Calculated properties

We ran DFT (PBE) on o-hafnia (space group Pca2₁, no. 29) (+1% [100] uniaxial strain) and found that its unit-cell parameter a is 5.320 angstrom, its b lattice parameter is 5.034 angstrom, its lattice constant c is 5.072 angstrom, its ρ is 10.29 g cm⁻³, its mean nearest-neighbour (NN) spacing is 2.065 angstrom and its shortest bond length from Hf to its first coordination sphere is 2.038 angstrom. In experiments on unstrained HfO2 (phase not stated), the density is 10.2 g/cm³.

We ran SCAN on InGa3N4 (space group P3m1) (remark: doubtful: it includes the strain energy of another functional's geometry) and found that its enthalpy of formation is -0.39 eV atom⁻¹.

We ran DFT (PBEsol) on PbCaSb4O12 (space group P-31m) and found that its calculated electronic band gap is 2.43 eV.

We ran DFT (PBE) on rock-salt LuS (space group Fm-3m) and found that its bulk modulus B0 is 103 GPa.

We ran DFT (PBEsol) on cubic BaSnO3 (space group Pm-3m) and found that its bulk modulus B0 is 150 GPa. As measured, it has a bulk modulus of 146 GPa (cubic, ceramic).

When Rb5Cl3Br2 (space group Immm) (+1% biaxial strain in the (001) plane) is calculated with DFT (PBE) (remark: doubtful), the hole conductivity effective mass (directional harmonic mean) is 2.038 m_e.

We ran GFN1-xTB (tight binding) on ordered Sn₀.₃₇₅Si₀.₆₂₅ (space group R3m, no. 160) ((0001) plane strained biaxially by +1.6%) and found that its E(ε) − E(0) is 4.255 meV per atom and its average in-plane stress (tensile positive) is 1.678 GPa.

We ran DFT (PBE) on Hf3Ti2N5 (space group R-3m) (-2% uniaxial strain along [0001]) and found that its density of states N(E) averaged over approximately EF ± 0.2 eV is 0.345 states/eV per atom, its E(ε) − E(0) is 4.602 meV per atom and its axial stress under uniaxial loading (tensile positive) is -6.722 GPa.

When tetragonal Ni₃Ta is calculated with PW91, the density of states N(E) averaged over approximately EF ± 0.2 eV is 0.369 states/eV per atom and the average Fermi velocity is 4.438 10⁵ m/s.

When Ba2SrZr3O9 (space group Cmmm) is calculated with DFT (PBEsol), the ρ is 5.947 g cm⁻³, the mean nearest-neighbour (NN) spacing is 2.251 angstrom, the unit-cell parameter a is 5.903 angstrom, the b lattice parameter is 17.69 angstrom, the lattice constant c is 4.171 angstrom and the average distance from the Zr site to its 6 nearest neighbors is 2.086 angstrom.

We ran optB88-vdW on Sr3Ru2S7 (space group C2/m) and found that its density of states N(E) averaged over approximately EF ± 0.4 eV is 0.517 states/eV per atom.

When BC₂Hf₃ (space group I4/mmm, no. 139) (at a pressure of 8 GPa) is calculated with DFT (PBE), the V/N is 12.6 Å3/atom.

When HfZrTi2N4 (space group Pmmm) (+1.6% biaxial strain in the (010) plane) is calculated with MACE-MPA-0 (machine-learned potential) (remark: without LO-TO splitting), the highest-frequency Γ mode without LO–TO splitting is 533 cm-1.

We ran SevenNet-0 (machine-learned potential) on ordered AlP₀.₈As₀.₂ (space group I-4m2, no. 119) and found that its enthalpy of formation is -0.62 eV atom⁻¹.

We ran DFT (PBE) on Zr5C2N3 (space group R-3m) and found that its density of states N(E) averaged over approximately EF ± 0.2 eV is 0.254 states/eV per atom.

We ran r2SCAN meta-GGA on ErS (space group Fm-3m) (remark: not the ground state) and found that its density of states N(E) averaged over approximately EF ± 0.2 eV is 3.550 states/eV per atom, its average Fermi velocity is 0.698 10⁵ m/s, its electron spin polarization in an energy window around EF is -93.11 % and its largest single-site spin moment (m_max) is 2.439 μB.

We ran DFT (PBEsol) on germanium(II) oxide (GeO) (space group Fm-3m, no. 225) and found that its ρ is 5.676 g cm⁻³, its mean nearest-neighbour (NN) spacing is 2.349 angstrom, its unit-cell parameter a is 4.698 angstrom and its average distance from the Ge site to its 6 nearest neighbors is 2.349 angstrom.

When WMoO5 (space group Amm2) (+1.2% biaxial strain in the (001) plane) is calculated with revTPSS, the density of states N(E) averaged over approximately EF ± 0.2 eV is 0.349 states/eV per atom.

When cubic tantalum monocarbide is calculated with r2SCAN meta-GGA, the bulk modulus B0 is 335 GPa. Measurements on TaC (Fm-3m) find a bulk modulus of 283 GPa (rock salt, single crystal, from measured single-crystal elastic constants).

We ran DFT-LDA on GeO₂Pb (space group Cm, no. 8) (at a pressure of 1 GPa) and found that its electron effective mass m* is 0.49 m_e.

We ran DFT (PBEsol) on AlN₃Zr₂ (space group C2/m, no. 12) (in the unit cell of Zr₂VN₃) and found that its mean nearest-neighbour (NN) spacing is 2.112 angstrom and its average distance from the Al site to its 6 nearest neighbors is 2.154 angstrom.

We ran DFT (PBEsol) on CoFe (space group I4₁/amd, no. 141) and found that its density of states N(E) averaged over approximately EF ± 0.2 eV is 1.191 states/eV per atom, its electron spin polarization in an energy window around EF is -38.76 % and its largest single-site spin moment (m_max) is 2.439 μB. As measured, CoFe (Pm-3m) has an ordered moment of 2.9 μB (for Fe).

When tapiolite iron(II) tantalate (ferromagnetic) is calculated with DFT (PBEsol), the V/N is 11.5 Å3/atom. Experimentally, FeTa2O6 (P42/mnm) has a volume of 11.58 Å³/atom (diffraction).

We ran DFT (PBE) on N₆Ta₅ (space group P6₃/mcm, no. 193) (+1% [11-20] uniaxial strain) and found that its E(ε) − E(0) is 1.439 meV per atom and its axial stress under uniaxial loading (tensile positive) is 4.267 GPa.